| Crystal | Symmetry | System | measured | Method | Remark | Result |
|---|---|---|---|---|---|---|
| InSb₃Te₆ | Cm | - | - | PBE+D3(BJ) | - | length of lattice vector c 19.67 Å; calculated density 6.672 g cm⁻³; mean nearest-neighbour distance 3.003 Å; average distance from In to its 6 nearest neighbors 3.010 Å |
| Mo₃VN₄ | P3̄m1 | fluorine substituting for nitrogen (F(N)) (next to 6 Mo), under -1% of biaxial strain in the (0001) plane, 25% F | - | DFT (PBEsol) | doubtful | length of lattice vector c 13.32 Å; ΔV_atom/V_atom 19.60 % |
| anhydrous lithium hydroxide | P4/nmm | - | a = 3.55, c = 4.35 Å (tetragonal) | rev-vdW-DF2 | doubtful | length of lattice vector c 4.272 Å |
| NbCo₃Li₂O₈ | R3̄m | cadmium substituting for cobalt (Cd(Co)), 1 in 6 | - | DFT (PBE) | - | length of lattice vector c 14.42 Å; avg. dopant–NN distance (6 neighbors) 2.268 Å; ΔV_atom/V_atom 6.580 % |
| Ta3C2Si | P63/mmc | B substituting for C, 25% B | - | r2SCAN meta-GGA | doubtful | length of lattice vector c 17.54 Å |
| Al2H3P3O9 | P63/m | Cl substituting for O (2-fold site), 1 in 18 | - | DFT (PBE) | - | length of lattice vector c 7.295 Å; ⟨d_NN⟩ at the dopant site 2.333 Å; ΔV_atom/V_atom 5.816 % |
| alpha-cristobalite germanium(IV) oxide | P4₁2₁2 | - | a = 4.99, c = 7.06 Å (α-cristobalite type) | DFT (PBEsol) | doubtful | length of lattice vector c 7.185 Å |
| SrPd2As2 | P4/mmm | In substituting for Pd, 25% In | - | r2SCAN meta-GGA | - | length of lattice vector c 6.178 Å; avg. dopant–NN distance (4 neighbors) 2.741 Å; ΔV_atom/V_atom 6.565 % |
| scheelite-type zirconium orthogermanate | - | - | a = 4.866, c = 10.55 Å (X-ray diffraction) | DFT (PBEsol) | doubtful | length of lattice vector c 10.54 Å |
| tetragonal Cu₃Ba₂YO₆ | - | carbon substituting for oxygen (C(O)) (6-fold site), 16.7% C | - | r2SCAN meta-GGA | - | length of lattice vector c 12.36 Å; avg. dopant–NN distance (2 neighbors) 1.873 Å; ΔV_atom/V_atom 3.626 % |
| zinc tin trioxide | C2/m | gallium substituting for tin (Ga(Sn)), 25% Ga | - | DFT (PBE) | doubtful | length of lattice vector c 8.325 Å |
| TiHfSi₄ | Amm2 | gallium substituting for silicon (Ga(Si)) (site 3 of 4), 25% Ga | - | DFT (PBEsol) | doubtful | length of lattice vector c 13.92 Å |
| anatase-type zirconium(IV) oxide | - | chlorine substituting for oxygen (Cl(O)), 1 in 20 | - | r2SCAN meta-GGA | - | length of lattice vector c 10.56 Å; avg. dopant–NN distance (3 neighbors) 2.540 Å; ΔV_atom/V_atom 2.685 % |
| Ge2SiC | Cm | Ga substituting for Ge (next to 3 C and 1 Ge), 25% Ga | - | DFT (PBEsol) | doubtful | length of lattice vector c 5.985 Å; avg. dopant–NN distance (4 neighbors) 2.213 Å; ΔV_atom/V_atom -2.084 % |
| sudovikovite (platinum(IV) selenide) | - | - | a = 3.728, c = 5.081 Å (Cd(OH)2 type, 293 K, X-ray powder diffraction) | r2SCAN+D3(BJ) | doubtful | length of lattice vector c 5.204 Å |
| stannous iodide | R3̄m | - | - | rVV10 | doubtful | length of lattice vector c 21.07 Å |
| Sn₃Zn₂O₈ | P6₃mc | antimony substituting for zinc (Sb(Zn)) (4-fold site), 1 in 4 | - | r2SCAN meta-GGA | doubtful | length of lattice vector c 9.322 Å |
| L11 PtCo | - | zinc substituting for cobalt (Zn(Co)), 25% Zn | - | DFT (PBEsol) | doubtful | length of lattice vector c 12.82 Å |
| MoWTe₄ | P3̄m1 | bismuth substituting for tellurium (Bi(Te)) (site 1 of 4), 1 in 24 | - | rev-vdW-DF2 | doubtful | length of lattice vector c 28.16 Å |
| Cd₂SeTe | R3m | antimony substituting for tellurium (Sb(Te)), under -2.4% of biaxial strain in the (0001) plane ({111} on the underlying cubic axes), 1 in 7 | - | DFT (PBEsol) | doubtful | length of lattice vector c 22.21 Å |
| FeSe | P63/mmc | As substituting for Se, 25% As | - | DFT (PBEsol) | - | length of lattice vector c 4.867 Å |
| SrK₄Se₂F₂ | P4/mmm | antimony substituting for selenium (Sb(Se)) (4-fold site), 12.5% Sb | - | PBE+D3(BJ) | doubtful | length of lattice vector c 14.11 Å; ΔV_atom/V_atom -1.119 % |
| boron monoarsenide | P6₃/mmc | - | - | rev-vdW-DF2 | doubtful | length of lattice vector c 7.430 Å |
| alpha-quartz-type beryllium difluoride | - | - | a = 4.739, c = 5.188 Å (single crystal, 100 K, single-crystal X-ray diffraction) | r2SCAN meta-GGA | - | length of lattice vector c 5.135 Å |